Calculated properties

r2SCAN run on Ba4Fe4O11 [C2/m] finished: cell volume per atom = 14 Å³/atom
r2SCAN run on ZnTi₂B₂ [Pmmm] finished: cell volume per atom = 11 Å³/atom
r2SCAN run on TlBaLaCuO5 [P4/nmm] finished: cell volume per atom = 15 Å³/atom
PBE0 run on ThMgF₆ [Fm3̄m] finished: cell volume per atom = 19 Å³/atom
r2SCAN+rVV10 run on FeOCl [P4₂/m] finished: cell volume per atom = 15 Å³/atom; vs experimental value: FeOCl (Pmmn): volume 16.47 Å³/atom (diffraction)
PBE run on CsGeF₅ [P6̄2c] finished: cell volume per atom = 22 Å³/atom
r2SCAN run on BeNi₂Mn [Fm3̄m] finished: cell volume per atom = 11 Å³/atom
r2SCAN run on LiMgH2(BH4) [C2] finished: cell volume per atom = 9 Å³/atom
r2SCAN run on rorisite (CaClF) [P4/nmm] finished: cell volume per atom = 17 Å³/atom; vs experimental value: volume 17.23 Å³/atom (diffraction)
r2SCAN run on EuRhIn2 [Cmcm] finished: cell volume per atom = 23 Å³/atom
PBE run on Ni₃Zr [Pm3̄m] finished: cell volume per atom = 13 Å³/atom; vs experimental value: Ni3Zr (P63/mmc): volume 13.13 Å³/atom (diffraction)
r2SCAN run on Hg₂CdO₆Se [P1̄] finished: cell volume per atom = 16 Å³/atom; vs experimental value: volume 15.30 Å³/atom (diffraction)
r2SCAN run on Re₄CeB₄ [P4₂/nmc] finished: cell volume per atom = 12 Å³/atom
r2SCAN+rVV10 run on Cu₄Rb₄Br₇Cl₄ [P4/mmm], no spin finished: cell volume per atom = 27 Å³/atom
r2SCAN+rVV10 run on Fe₂Ca₂O₅ [Ima2] finished: cell volume per atom = 12 Å³/atom; vs experimental value: Fe2Ca2O5 (Pnma): volume 12.40 Å³/atom (diffraction)
r2SCAN+rVV10 run on TiTe₂ [R3̄m] finished: cell volume per atom = 28 Å³/atom; vs experimental value: TiTe2 (P-3m1): volume 26.76 Å³/atom (diffraction)